Simulation summary

At the PET-OMat-S (machine-learned potential) level, trigonal CoCu3In4 (P3m1) shows a formation energy from the elements of 0.27 eV per atom.
At the PET-OMat-S (machine-learned potential) level, Cs4BiNbCl12 (R-3m) shows a formation energy from the elements of -1.77 eV per atom.
According to PBE, tetragonal RhCuAl4 (P4/mmm) (remark: doubtful: it includes the strain energy of another functional's geometry) has a formation energy from the elements of -0.34 eV per atom.
At the r2SCAN level, monoclinic Mo3Ru3P2 (Pm) (remark: doubtful: it includes the strain energy of another functional's geometry) shows a formation energy from the elements of -0.11 eV per atom.
According to r2SCAN+rVV10, orthorhombic Hf2CoNi3Si4 (C222) (remark: doubtful: it includes the strain energy of another functional's geometry) has a formation energy from the elements of -0.77 eV per atom.
According to PBE, rhombohedral IrRhCo2 (R-3m) has a formation energy from the elements of 0.06 eV per atom.
At the MACE-MPA-0 (machine-learned potential) level, PbIn2ZrO6 (R32) shows a formation energy from the elements of -1.89 eV per atom.
At the r2SCAN level, HfWO5 (C2/m) (Cm order with 71% unlike pairs) (remark: doubtful: it includes the strain energy of another functional's geometry) shows a formation energy from the elements of -2.88 eV per atom.
According to optB88-vdW, rhombohedral ScSbSe2Te (R3m) has a formation energy from the elements of -1.01 eV per atom.
According to PBEsol, HfWN2 (P-6) (remark: doubtful: it includes the strain energy of another functional's geometry) has a formation energy from the elements of -1.19 eV per atom.
According to revPBE, monoclinic V3Mn3Pb2 (Pm) (remark: doubtful: it includes the strain energy of another functional's geometry) has a formation energy from the elements of 0.32 eV per atom.
At the PBEsol level, SnSi5Ge6 (C2) shows a formation energy from the elements of 0.04 eV per atom.
According to PW91, rhombohedral ZrCoGe2Si2 (R3m) has a formation energy from the elements of -0.30 eV per atom.
At the PBEsol+D3(BJ) level, a nanosheet of Hg3Pb2SiCl18 shows a formation energy from the elements of -0.86 eV per atom.
According to r2SCAN, tetragonal YPt2SnP (P4/nmm) has a formation energy from the elements of -0.93 eV per atom.
According to revPBE+D3(BJ), rhombohedral AuAl (R-3m) has a formation energy from the elements of -0.27 eV per atom. In the lab, AuAl (β) shows a formation enthalpy of -77.4 kJ/mol.
According to LDA, BaTiO3 (Amm2) has a formation energy from the elements of -3.69 eV per atom. Experiment gives BaTiO3 (P4mm) a formation enthalpy of -1660 kJ/mol (298 K, Barin's thermochemical tables).
According to LAK, trigonal Ge3Si (P3m1) has a formation energy from the elements of 0.04 eV per atom.
At the MACE-MPA-0+D3(BJ) (machine-learned potential) level, rhombohedral Li2NbBiO6 (R3) (R3 chemical order, 50% hetero-pairs) shows a formation energy from the elements of -1.94 eV per atom.
At the rSCAN level, tetragonal Sr2TiSnO6 (P4/mbm) (remark: doubtful: it includes the strain energy of another functional's geometry) shows a formation energy from the elements of -3.01 eV per atom.
According to PBE+U, rhombohedral MnZrO3 (R3c) has a formation energy from the elements of -3.12 eV per atom.
At the PBE level, hexagonal Cu3Sn (P63/mmc) (remark: doubtful: it includes the strain energy of another functional's geometry) shows a formation energy from the elements of 0.02 eV per atom. In experiments on Cu3Sn (phase not stated), the formation enthalpy is -8 kcal/mol (298 K).
At the r2SCAN level, Sn2ZrTiO6 (R3m) shows a formation energy from the elements of -2.54 eV per atom.
According to PBE, SnGeSi6 (R3m) has a formation energy from the elements of 0.08 eV per atom.